DFT results

## TiMoC₂ (space group P6̄m2)
r2SCAN results
electronic density of states near the Fermi level (within about 0.2 eV): 0.386 states/eV per atom
average band velocity magnitude at EF: 5.979 10⁵ m/s

## cubic perovskite MgKF₃
PBE results
volume: 13 A^3/atom
measured: volume = 12.70 Å³/atom (diffraction)

## NiCoFe₂ (space group Pmmm)
PBEsol results
electronic density of states near the Fermi level (within about 0.2 eV): 1.104 states/eV per atom
average band velocity magnitude at EF: 2.793 10⁵ m/s
spin polarization P close to the Fermi level: -36.24 %
Hill shear modulus: 76.08 GPa
polycrystalline Young's modulus (Hill): 201.1 GPa
highest spin moment of any atom: 2.467 μ_B

## Al2AsP (space group P3m1), Se substituting for P (site 2 of 2), 1 in 8
LDA results
cell length a: 3.933 Å
cell parameter along the c axis: 12.80 Å
average distance from the dopant site to its 4 nearest neighbors: 2.519 Å
per-atom volume change ΔV/V0: 0.657 %

## Sn₂ZrS₆ (space group C2/m)
HSE06@PBE results
calculated Eg: 1.5 eV

## (112̄0)-oriented Si₂CGe surface (space group P3m1), 5.2 Å film
PBE+D3(BJ) results
electronic density of states near the Fermi level (within about 0.2 eV): 0.198 states/eV per atom

## Nb₂Ta₂CN₃ (space group Cmm2)
PET-OMAD-S (machine-learned potential) results
formation energy per atom: -1.1 eV per atom

## Zn₂SSe (space group P4̄m2), Te_S, 1 in 8
r2SCAN results
energy of substitution: 1.1 eV

## TiSnS4 (space group C2/m), sheet, 1 layer
LDA results
WF: 6.5 eV

## (110)-oriented zinc blende AlAs surface (space group F4̄3m), 16.1 Å film
WC results
electron affinity: 4.3 eV
measured: AlAs (F-43m): electron affinity = 3.5 eV (300 K)

## (110)-oriented CsCl-type RhFe surface, 12.6 Å film
PBE results
electronic density of states near the Fermi level (within about 0.2 eV): 0.924 states/eV per atom
spin polarization P close to the Fermi level: -66.15 %
highest spin moment of any atom: 3.194 μ_B

## InSc₂N₃ (space group I4/mmm)
MACE-MPA-0 (machine-learned potential) results
bulk modulus B0: 176 GPa